[r2SCAN] ZnGeN₂ (space group P4̄m2, #115): average volume per atom = 11.3 A^3/atom [observed: ZnGeN2 (Pna21): volume = 11.40 Å³/atom (diffraction)]